Compound	Symmetry	Method	Result	measured
Fe6SiGe2	P-62m	OFR2	calculated band gap 0.0 eV	-
TiGe2	P6222	DFT (r2SCAN)	volume 16 Å³/atom	TiGe2 (Fddd): volume = 15.97 Å³/atom (diffraction)
Ba2AgCuSb2	P-6m2	hybrid DFT (HSE06)	energy of formation -0.9 eV/atom	-
tetragonal GaCuRu	P4/nmm	DFT (r2SCAN)	density 9.924 g/cm³; mean distance to the nearest neighbour 2.563 Å; lattice constant a 2.793 Å; lattice constant c 10.06 Å; mean distance from the Ga site to its 14 nearest neighbours 2.763 Å	-